DFT results

According to DD-r2SCANH, Nb2Na2Se3S (P3m1, no. 156) has a theoretical band gap of 1.05 eV.
According to MS-PBEl, Ta2Se3 (P2_1/m, no. 11) ((100)-plane biaxial strain: +1.5%, cell clamped out of plane) has a theoretical band gap of 0.00 eV.
According to HSEsol, ZnAu5 (P-62m, no. 189) has a theoretical band gap of 0.00 eV.
At the hybrid DFT (HSE06) level, Al2LuLaO6 (P-3m1, no. 164) (at a pressure of 5 GPa) shows a theoretical band gap of 5.18 eV.
At the HSE12 level, AuNi6Ir (P4/mmm, no. 123) (at the lattice parameters of IrNi6Cu) shows a theoretical band gap of 0.00 eV.
According to rVV10, SnNiCuAg (Pmmm, no. 47) (at the lattice parameters of AgCuPdSn) has a theoretical band gap of 0.00 eV.
According to hybrid DFT (HSE06), Ag3SbO4 (C2/c, no. 15) (at the lattice parameters of Ag3AsO4) has a theoretical band gap of 0.74 eV.
At the AM05 level, Sn3Si3N8 (R3, no. 146) shows a theoretical band gap of 1.48 eV.
According to hybrid DFT (HSE06), Ga2PAs (P-4m2, no. 115) (at the lattice parameters of In2PAs) has a theoretical band gap of 0.00 eV. Experimentally, unstrained Ga2PAs (alloy, F-43m) has a band gap of 2.0 eV (300 K).
According to PBEsol+SOC, Cu2Pt3Mo (P4/mmm, no. 123) ((001) in-plane biaxial strain of -0.5%) has a theoretical band gap of 0.00 eV.
According to evGW@r2SCAN, PtCdLa2O6 (R-3, no. 148) (-1.2% axial strain in the [1-100] direction) has a theoretical band gap of 4.13 eV.
At the hybrid DFT (HSE06) level, Ni3ZnO7 (R-3) (+2% biaxial strain in the (0001) plane) shows a theoretical band gap of 2.49 eV.